Simulation summary

In the lab, unstrained IrO2 (P42/mnm) shows a volume of 10.68 Å³/atom (diffraction). Calculations on tetragonal IrO2 (P42/mnm) (-1% uniaxial strain along [110]) with PBEsol yield a cell volume per atom of 10.4 Å³/atom. Measurements on Ga2O3 (corundum, R-3c) find a highest zone-centre phonon of 686.7 cm⁻¹ (film, Raman scattering). Calculations on alpha-Ga2O3 (R-3c) (-1% biaxial strain in the (0001) plane) with PET-OMat-S (machine-learned potential) (remark: without LO-TO splitting) yield a top zone-centre optical mode of 656 cm^-1. Calculations on orthorhombic AgCu2Sn (Pmm2) with MACE-MPA-0 (machine-learned potential) yield a formation enthalpy of 0.06 eV/atom. With rigid-ion Morse (force field), we obtain for tetragonal CaCoO2 (P4/mmm) (+1.6% uniaxial strain along [100]) a strain energy per atom of 1.707 meV per atom and an applied uniaxial stress (σ > 0 for tension) of 2.734 GPa. With CHGNet 0.3.0 (machine-learned potential), we obtain for V2RuFe (P4/mmm) (-0.8% biaxial strain in the (100) plane) a strain energy per atom of 0.566 meV per atom and an average in-plane normal stress (+ tensile, − compressive) of -0.685 GPa. With PBEsol, we obtain for Ag2PbSnS4 (C2/m) an average distance from the Sn site to its 6 nearest neighbors of 2.707 angstrom. With PBEsol, we obtain for monoclinic Ge5SnN8 (Pm) (+0.5% biaxial strain in the (100) plane) (remark: doubtful) a directionally averaged hole effective mass (harmonic mean) of 8.001 mₑ. With r2SCAN, we obtain for trigonal Ag2Mn3VO8 (P31c) a magnetic moment of 0.86 μB/atom. Calculations on YMn4Al8 (I4/mmm) with PBE yield a formation enthalpy of -0.35 eV/atom. When unstrained EuCo2Al9 (P6/mmm) is measured, the volume is 17.40 Å³/atom (293 K, diffraction). With PBE, we obtain for hexagonal EuCo2Al9 (P6/mmm) (+4.5% uniaxial strain along [1-100]) a cell volume per atom of 17.8 Å³/atom. When TiAl (P4/mmm) is measured, the density is 3.8 g/cm³ (given as specific gravity). Calculations on rhombohedral TiAl (R-3m) with PBE yield a lattice parameter along the a axis of 2.882 angstrom, a c-axis lattice parameter of 14.01 angstrom, a mass density of 3.700 g cm⁻³ and a mean NN distance of 2.867 angstrom. With PBEsol, we obtain for a 2D form of HfTaS2Te2 (+0.5% biaxial strain in its plane) an electron work function of 4.60 eV.